DFT results

delafossite AgAlO2 [R-3m] was studied in DFT-LDA, where its volume per atom equals 10.6 Å^3/atom. In experiments on AgAlO2 (P63/mmc), the volume is 11.09 Å³/atom (diffraction).
Within vdW-DF2, KSc2BiO6 [R3] (at 8 GPa) is found to have a volume per atom of 13.6 Å^3/atom.
Within r²SCAN, KAg2PS4 [I-42m] is found to have a volume per atom of 22.7 Å^3/atom. Experiment gives it a volume of 22.56 Å³/atom (diffraction).
CdZn3SeTe3 [R3m] (at 2 GPa) was studied in HSE, where its volume per atom equals 27.9 Å^3/atom.
Si2Te3S [C2] was studied in PET-OMAD-S (machine-learned potential) (remark: doubtful: it relaxed to a cell whose proportions differ from the given one's by over 8%), where its volume per atom equals 29.3 Å^3/atom.
Within GGA-PBEsol, Co2N [Pnnm] (+2.4% equibiaxial strain in (001)) is found to have a volume per atom of 9.0 Å^3/atom. As measured, unstrained Co2N (Pnnm) has a volume of 9.52 Å³/atom (diffraction).
Within PET-OMat-S (machine-learned potential), SnSi3 [P3m1] (uniaxial strain ε = -1% along [0001]) is found to have a volume per atom of 23.8 Å^3/atom.
Ir4Sb4TeSe3 [R3] was studied in mBEEF, where its volume per atom equals 20.0 Å^3/atom.
Zr2CoSi2 [Immm] was studied in r2SCAN+rVV10, where its volume per atom equals 15.7 Å^3/atom.
Within PBEsol+D3, BaPbS2 [Pm] is found to have a volume per atom of 28.8 Å^3/atom.
Ni2Si [P-62m] was studied in r2SCAN+rVV10, where its volume per atom equals 10.6 Å^3/atom. Experimentally, Ni2Si (P63/mmc) has a volume of 10.51 Å³/atom (diffraction).
Within SevenNet-l3i5 (machine-learned potential), Cd4SSeTe2 [R3m] (at 3 GPa) is found to have a volume per atom of 24.2 Å^3/atom.
Within BEEF-vdW, Zr4STe7 [P3m1] is found to have a volume per atom of 31.9 Å^3/atom.
Within r²SCAN, Zn2Hg2SeS3 [P1] is found to have a volume per atom of 23.1 Å^3/atom.
K2NaLiZn2S4 [C222] was studied in PET-OMAD-S (machine-learned potential), where its volume per atom equals 21.2 Å^3/atom.
Within rVV10, Si3Te4 [R-3m] is found to have a volume per atom of 27.0 Å^3/atom.